Nb2AuAl [I4/mmm] by HSE06 → computed energy band gap 0.0 eV
PuGa3 [Pm-3m] by HSE03 → computed energy band gap 0.0 eV; vs expt.: PuGa3 (P63/mmc): band gap = 0 eV (a metal, no gap)
Cs2PdH6 [Fm-3m] by SOGGA → computed energy band gap 3.3 eV
SnPb7Se4Te4 [Pm] by HSE06 → computed energy band gap 0.7 eV
KOH [R3m] by HSE03 → computed energy band gap 5.0 eV
Ru2RhNi2Ga5 [R-3m], uniaxially strained by +0.5% along [0001] by LDA → computed energy band gap 0.0 eV
C2N2O6Se2 [C2/c], on the lattice of C2N2O6S2 by r²SCAN+D3(BJ)-ATM → computed energy band gap 3.5 eV
Y6WO12 [R-3], uniaxially strained by +1% along [0001] by HSE06 → computed energy band gap 4.7 eV
MgPSe3 [R-3] by GLLB-SC → computed energy band gap 3.6 eV
NbS2 [R-3m], uniaxially strained by -2% along [11-20] by HISS → computed energy band gap 0.0 eV; vs expt.: unstrained NbS2 (2H, P63/mmc): band gap = 0 eV (a metal, no gap)
Bi2S3 [P2_1/m], at the lattice parameters of Bi2Se3 by PBEsol0 → computed energy band gap 2.3 eV; vs expt.: unstrained Bi2S3 (phase not stated): band gap = 1.3 eV (direct, approximate)
Pb2SnSTe2 [I4/mmm] by HSE06 → computed energy band gap 0.6 eV
ZrO2 [P42/nmc], +0.75% shear strain between [001] and [110] by HSE06 → computed energy band gap 5.7 eV; vs expt.: unstrained ZrO2 (tetragonal, P42/nmc): band gap = 5.8 eV
Ga3Al3As2Sb4 [P3m1], (10-10) biaxial strain, ε = -2.4% by r2SCAN → computed energy band gap 0.0 eV
Y2CrMoCSi2 [Cm] by HSE06 → computed energy band gap 0.0 eV
Sc2Se3 [Fddd], (001) biaxial strain, ε∥ = +2%, ε⊥ = 0 by HSE06 → computed energy band gap 1.6 eV; vs expt.: unstrained Sc2Se3 (Fddd): band gap = 2.13 eV